LDA run on Cd1 O3 Ti1 (space group Imma), fixed ZnTiO3 cell finished: computed band gap = 1.95 eV; vs measured: unstrained Cd1 O3 Ti1 (Pnma): band gap = 2.8 eV (powder, diffuse reflectance)
r2SCAN run on Cr1 N5 Zr4 (space group I4/m) finished: calculated density = 6.957 g/cm^3, mean distance to the closest neighbouring atom = 2.214 angstrom, length of lattice vector a = 7.145 angstrom, lattice constant c = 4.553 angstrom, mean Zr-site bond distance (CN = 6) = 2.279 angstrom
PBEsol run on sphene (CaTiSiO5) (space group C2/c) finished: average volume per atom = 11.5 Å^3/atom; vs measured: volume = 11.49 Å³/atom (diffraction)
PBEsol run on S2 Sn1 Sr1 (space group P2_1/c), fixed BaSnS2 cell finished: static dielectric constant ε_0 = 18.8
AM05 run on Co6 Hf1 Si6 Zr2 (space group C2/m), biaxially strained by -0.8% in the (001) plane finished: computed band gap = 0.00 eV
r2SCAN run on LaH2F (space group P6/mmm), +1.6% uniaxial strain along [11-20], other dimensions held finished: computed band gap = 2.78 eV
GFN1-xTB (tight binding) run on ZrPtS4, sheet, -2% uniaxial strain in its plane, at right angles to a shortest lattice vector (remark: without LO-TO splitting) finished: highest-frequency Γ mode without LO–TO splitting = 318 cm-1
r2SCAN run on Ge1 S1 Sn1 Te1 (space group R3m) finished: length of lattice vector a = 4.131 angstrom, lattice constant c = 21.89 angstrom, calculated density = 5.405 g/cm^3, mean distance to the closest neighbouring atom = 2.764 angstrom
PBE run on Br1 Cl1 Li2 (space group R-3m), +2.25% shear, axes [1-100] and [0001] finished: lowest zone-centre optic mode frequency (negative when imaginary) = 79.94 cm-1, one-third of the trace of the high-frequency dielectric tensor = 3.198, static refractive index n(0) averaged over directions = 1.788
PBE+D3(BJ) run on GeSi3O8 (space group C2/m), at 6 GPa finished: harmonic average of the effective mass of holes over crystal directions = 1.224 m_e
WC run on moissanite-6H (SiC), P63mc configuration 1 prior to optimization finished: E_f = -0.26 eV per atom; vs measured: formation enthalpy = -65.2 kJ/mol (6H, 298 K)
PET-OMat-S (machine-learned potential) run on Ni1 Si8 Ti7 (space group Cm), P = 4 GPa finished: average volume per atom = 14.3 Å^3/atom
vdW-DF-cx run on Co6 Ta1 W1 (space group P4/mmm) finished: average DOS within approximately ±0.2 eV of the Fermi level = 0.930 states/eV per atom
SevenNet-0 (machine-learned potential) run on Sn5S3Te2 (space group I4/mmm) finished: lowest zone-centre optic mode frequency (negative when imaginary) = -109.2 cm-1
PET-MAD-S 1.6+D3(BJ) (machine-learned potential) run on Mg6 S1 Se1 Te4 (space group C222) finished: lowest zone-centre optic mode frequency (negative when imaginary) = 52.09 cm-1
SevenNet-0 (machine-learned potential) run on I3 O9 Sc1 (space group P6_3) finished: polycrystalline shear modulus in the Voigt-Reuss-Hill approximation = 11.03 GPa, Hill-averaged Young's modulus = 27.56 GPa, stiffness matrix element C11 = 40.08 GPa, stiffness matrix element C12 = 11.57 GPa, stiffness matrix element C13 = 10.90 GPa, stiffness matrix element C33 = 23.65 GPa